First-principles data

[PET-MAD-S 1.6 (machine-learned potential)] MgHg3Se2Te2 (#35): ΔEf = -0.5 eV per atom
[PET-MAD-S 1.6 (machine-learned potential)] TiWPt2Al4 intermetallic (#25): ΔEf = -0.5 eV per atom
[r2SCAN meta-GGA] titanium niobium nitride TiNbN2 (#123), +1.6% (001) biaxial strain (remark: doubtful): energy difference ΔE with respect to the unstrained lattice = 10.37 meV/atom
[revTPSS] lead mercury sulfide Pb3HgS4 (#123): DOS within ~0.2 eV of EF = 0.076 states/eV per atom
[r2SCAN meta-GGA] platinum telluride Pt3Te2 (#155), -0.75% (11-20) biaxial strain: unit cell dimension c = 8.017 Å, mass per unit volume = 13.21 g/cm³, mean NN distance = 2.649 Å, shortest Te–neighbor distance in the first coordination shell = 2.647 Å, longest Te bond length in the first coordination shell = 2.724 Å, perpendicular strain ε⊥ along the (11-20) normal = 0.786 %
[r2SCAN meta-GGA] rubidium gallium hafnium oxide RbGaHf2O6 (#123): mean atomic volume = 14 Å^3/atom
[HSE06 hybrid DFT] hexagonal soda ash, -1% (0001) biaxial strain: theoretical band gap Eg = 5.0 eV
[HSE06 hybrid DFT] ordered Ba3Mg0.5Hg0.5 (#139): bulk modulus B = 11 GPa
[DFT (PBEsol)] RaAg2SiS4 (I222), on the lattice of RaAg2SiSe4: electron effective mass m* = 0.28 m_e
[HSE06 hybrid DFT] PZO (PbZrO3) (#11): shortest Pb–neighbor distance in the first coordination shell = 2.231 Å, longest Pb bond length in the first coordination shell = 2.328 Å
[DFT-LDA] Li2SnGeS4 (#8) (remark: doubtful): electron effective mass m* = 0.31 m_e
[PBEsol+D3(BJ)] LaSO (#64), -1.2% (010) biaxial strain: theoretical band gap Eg = 1.3 eV [measured: LaSO (Cmce): optical gap = 2.56 eV (the onset of absorption within the sulphur pairs, at an unstated temperature, by diffuse reflectance, on a powder)]
[HSE06 hybrid DFT] Cs4Ca2Cl4IBr3 (#38): unit-cell parameter a = 7.718 Å, cell parameter along the b axis = 7.720 Å, unit cell dimension c = 18.56 Å, mass per unit volume = 3.363 g/cm³, mean NN distance = 3.080 Å, shortest Cl–neighbor distance in the first coordination shell = 2.726 Å
[optB86b-vdW] ordered NbGa0.75Al0.25 (#25): DOS within ~0.2 eV of EF = 0.283 states/eV per atom
[HSE06 hybrid DFT] hafnium titanium chromium nitride HfTi2Cr2N5 (#160), +2.4% (0001) biaxial strain: mean atomic volume = 10 Å^3/atom
[HSE06 hybrid DFT] lanthanum silver gold oxide La6AgAuO12 (#12), biaxially strained by -4.5% in the (001) plane, cell otherwise fixed: theoretical Eg^dir = 2.941 eV, energy difference ΔE with respect to the unstrained lattice = 76.81 meV/atom, half-trace of the in-plane stress tensor (compression negative) = -19.41 GPa
[SCAN] VNbFe4 intermetallic (#216) (remark: doubtful: it includes the strain energy of another functional's geometry): ΔEf = 0.0 eV per atom
[r2SCAN+rVV10] Al7N2P2As3 (#8): mean atomic volume = 18 Å^3/atom
[PET-OMat-S (machine-learned potential)] BaSi2 (P4332), -1.2% biaxial strain in the (001) plane: energy difference ΔE with respect to the unstrained lattice = 1.527 meV/atom, half-trace of the in-plane stress tensor (compression negative) = -0.836 GPa
[r2SCAN meta-GGA] Ga2CrTeO8 (Cmmm), on the lattice of In2CrTeO8: mean NN distance = 1.986 Å, mean Ga-site bond distance (CN = 6) = 2.084 Å
[DFT (PBEsol)] Pr2Fe2O3Se2 (I4/mmm) (remark: doubtful): DOS within ~0.2 eV of EF = 2.173 states/eV per atom
[MACE-MPA-0 (machine-learned potential)] IrNiGe2Si2 (#166) (remark: without LO-TO splitting): top zone-centre optical mode = 319 cm-1
[DFT-LDA] 2H-barium nickelate: electron effective mass m* = 1.31 m_e
[DFT (PBEsol)] Hf4Si2CN (#164): ΔEf = -1.0 eV per atom
[HSE06+D3(BJ)] Sn5S6Te4 (P3m1), -0.8% biaxial strain in the (0001) plane: theoretical band gap Eg = 0.0 eV
[optB88-vdW] NiSi (C2/m): mean atomic volume = 12 Å^3/atom [measured: NiSi (Pnma): volume = 12.10 Å³/atom (diffraction)]
[PET-OMAD-S (machine-learned potential)] Zn5S2Se2Te (#2): bulk modulus B = 59 GPa
[HSE06 hybrid DFT] cesium indium bismuth iodide Cs2InBiI6 (#225), -1.5% (111) biaxial strain: mean atomic volume = 50 Å^3/atom
[BEEF-vdW] Sc3RhCo2 intermetallic (#139), external pressure of 1.5 GPa: DOS within ~0.4 eV of EF = 0.485 states/eV per atom, spin polarization near the Fermi level = 11.19 %, max. atomic spin moment ms = 0.608 Bohr magnetons
[r2SCAN+rVV10] CaNb2In4 intermetallic (#139): mean atomic volume = 22 Å^3/atom
[r2SCAN meta-GGA] tantalum niobium carbide Ta2Nb2C3 (#12): DOS within ~0.2 eV of EF = 0.355 states/eV per atom
[r2SCAN meta-GGA] LaLuO3 (Pnma), -2.4% biaxial strain in the (100) plane: harmonic average of the effective mass of holes over crystal directions = 1.163 m_e, energy difference ΔE with respect to the unstrained lattice = 14.47 meV/atom, half-trace of the in-plane stress tensor (compression negative) = -6.280 GPa